Computed values

[DFT-PBEsol] tetragonal InMn₂Rh₃ (space group P4/mmm, No. 123), +0.8% uniaxial strain along [001]: strain energy per atom = 0.496 meV per atom, uniaxial stress (tension positive) = 1.246 GPa
[DFT-PBEsol] Mg4CdHgTe6 (space group P1): heat of formation = -0.63 eV/atom
[HSE06+D3(BJ)] triclinic C₁₄H₁₀N₄ (space group P1̄, No. 2): theoretical lowest direct bandgap = 3.576 eV
[DFT-HSE06] YAg2Al2 (space group I4/mmm): theoretical band gap = 0.00 eV
[DFT-PBEsol] triclinic LuSeO₃F (space group P1̄, No. 2): harmonic average of the effective mass of holes over crystal directions = 1.978 m0
[DD-r2SCANH] monoclinic C₁₀H₄N₂S₂ (space group P2₁/c, No. 14), +1% biaxial strain in the (010) plane: theoretical lowest direct bandgap = 3.773 eV
[DFT-HSE06] tetragonal FeNi₂Ga (space group P4/mmm, No. 123): density of states within about 0.2 eV of the Fermi energy = 0.235 states/eV per atom, spin polarization near E_F = 8.17 %, largest atomic spin magnetic moment = 3.201 Bohr magnetons
[DFT-PBEsol] orthorhombic Rb₄Mg₂SnSi (space group Amm2, No. 38): lowest optical phonon frequency at Γ (imaginary shown as negative) = 43.98 cm⁻¹
[PET-OMat-S (machine-learned potential)] tetragonal lanthanum antimonide (LaSb) (space group P4/mmm, No. 123): heat of formation = -1.01 eV/atom; vs measured: LaSb (NaCl type, Fm-3m): formation enthalpy -1.54 eV/atom
[sX-LDA] trigonal Zr₄S₂Se₅Te (space group P3m1, No. 156), -1.5% biaxial strain in the (0001) plane: theoretical band gap = 0.00 eV
[rev-vdW-DF2] rhombohedral Bi₃SbSeTe₅ (space group R3m, No. 160) (remark: doubtful: the gap is so narrow that the bands may be inverted): harmonic average of the effective mass of holes over crystal directions = 0.099 m0
[PET-OMat-S (machine-learned potential)] AlB2-type CrB2 (space group P6/mmm), +1.5% biaxial strain in the (0001) plane: volume per atom = 7.7 Å³ per atom; vs measured: unstrained CrB2 (P6/mmm): volume 7.82 Å³/atom (diffraction)
[DFT-PBEsol] cubic Ag₃TeSe₄ (space group Pm3̄m, No. 221), C2/m order with 50% unlike pairs: density of states within about 0.4 eV of the Fermi energy = 0.430 states/eV per atom, E_rel (reference: C2/m ordering, 42% unlike pairs) = -7.964 meV per atom
[PET-MAD-S 1.6+D3(BJ) (machine-learned potential)] orthorhombic HRhS₂ (space group Pmn2₁, No. 31), -1.6% biaxial strain in the (010) plane: volume per atom = 15.6 Å³ per atom
[rSCAN] tetragonal Pt₂Ir₃Al₅ (space group P4/mmm, No. 123): density of states within about 0.2 eV of the Fermi energy = 0.205 states/eV per atom
[PET-MAD-S 1.6 (machine-learned potential)] monoclinic Y₆Bi₅S (space group C2/m, No. 12): Hill-averaged shear modulus G_H = 32.93 GPa, modulus of elasticity (Hill average) = 81.74 GPa, Voigt-Reuss-Hill Poisson ratio ν_VRH = 0.241, longitudinal wave velocity of the polycrystalline aggregate = 3.593 km s⁻¹, polycrystalline transverse sound velocity = 2.098 km s⁻¹, Debye temperature (elastic) = 223.5 K
[SevenNet-0 (machine-learned potential)] tetragonal Pt₁₂FeNi₂ (space group I4/m, No. 87): elastic stiffness constant C44 = 72.72 GPa, Voigt-Reuss-Hill Poisson ratio ν_VRH = 0.406, longitudinal wave velocity of the polycrystalline aggregate = 3.854 km s⁻¹, polycrystalline transverse sound velocity = 1.533 km s⁻¹, Debye temperature (elastic) = 210.3 K
[vdW-DF-C09] MgZr4N5 (space group Immm), +3% biaxial strain in the (001) plane, other dimensions held: theoretical band gap = 0.00 eV
[PET-OMat-S (machine-learned potential)] tetragonal SrHg₂Ga₂ (space group P4/nmm, No. 129), -2% biaxial strain in the (110) plane: strain energy per atom = 3.778 meV per atom, half-trace of the in-plane stress tensor (compression negative) = -1.184 GPa
[RS-DDH] orthorhombic PbSnS₂ (space group Amm2, No. 38), -0.5% biaxial strain in the (001) plane: theoretical band gap = 0.79 eV; vs measured: unstrained PbSnS2 (Pnma): optical gap 1.05 eV
[DFT-r2SCAN] tetragonal BaSr₃Zr₄O₁₂ (space group P4̄2m, No. 111), +1% biaxial strain in the (001) plane: lattice parameter a = 5.877 Å, c-axis lattice parameter = 8.342 Å, calculated density = 5.515 g/cc, average distance from each atom to its closest neighbor = 2.214 Å, smallest first-neighbour distance of zirconium = 2.070 Å, longest Zr–neighbour distance in the first coordination sphere = 2.117 Å
[DFT (LDA)] rhombohedral GeCl₃ (space group R3̄, No. 148): theoretical lowest direct bandgap = 3.376 eV
[DFT (LDA)] rock salt indium monotelluride: volume per atom = 28.5 Å³ per atom; vs measured: volume 29.22 Å³/atom (diffraction)
[mTASK] rhombohedral Ba₂TlNbO₆ (space group R3̄, No. 148): electron effective mass m* = 0.31 m0
[r2SCAN+SOC] HgRhSi2 (space group P4/nmm): density of states within about 0.2 eV of the Fermi energy = 0.286 states/eV per atom
[DFT-HSE06] hexagonal TaCuSi (space group P6₃/mmc, No. 194), on the lattice of HfCuSi: density of states within about 0.2 eV of the Fermi energy = 0.320 states/eV per atom, Hill-averaged shear modulus G_H = 43.31 GPa, modulus of elasticity (Hill average) = 117.1 GPa, elastic stiffness constant C11 = 205.7 GPa, elastic stiffness constant C12 = 77.76 GPa, elastic stiffness constant C13 = 125.2 GPa
[DFT-PBEsol] Sc2Al (space group P63/mmc), -0.5% biaxial strain in the (10-10) plane: volume per atom = 20.6 Å³ per atom
[DFT (LDA)] tetragonal Ru₂NiAl (space group P4/mmm, No. 123): volume per atom = 12.2 Å³ per atom
[RPA@r2SCAN] Rh3Zn2As (space group P-3m1): heat of formation = -0.46 eV/atom
[DFT-r2SCAN] PbSnMgTe3 (space group C2/m), C2 order with 57% unlike pairs: harmonic average of the effective mass of holes over crystal directions = 0.138 m0
[DFT-r2SCAN] SrLi2Pt (space group Cmcm): B_0 = 34 GPa
[WC] CaMnSb2 (space group P4/nmm) (remark: doubtful: it includes the strain energy of another functional's geometry): heat of formation = -0.43 eV/atom